Calculated properties

## Bi2InGaO6 in No. 187
SevenNet-0 (machine-learned potential) results
bulk modulus: 139 GPa

## RhNiCu in No. 156
LAK results
density of states within about 0.2 eV of the Fermi level: 0.517 states/eV per atom
mean Fermi velocity: 5.769 10⁵ m/s
spin polarisation near the Fermi level: -26.25 %
largest spin moment on one atom: 0.972 μB

## WCo2Al in No. 123
r²SCAN results
calculated band gap: 0.00 eV

## Nb2V3Mo3 in No. 25
PET-OMat-S (machine-learned potential) results
bulk modulus: 200 GPa

## CsCu2Br3 in No. 63, on the lattice of CsCu2I3
GLLB-SC results
calculated smallest direct gap: 3.893 eV
measured: unstrained CsCu2Br3 (Cmcm): optical gap = 3.89 eV (powder, photoluminescence excitation peak at room temperature)

## Pd2Ni3 in No. 71, no spin
WC results
remark: doubtful: it includes the strain energy of another functional's geometry
energy relative to the ferromagnetic start: 19.22 meV per Ni atom

## LiAgCl2 in R-3m, -1% uniaxial strain along [0001]
r²SCAN results
mean transverse strain: 0.409 %

## TaWS2Se2 in P3m1, +2.4% uniaxial strain along [1-100]
PBE+D3(BJ) results
mean transverse strain: -0.412 %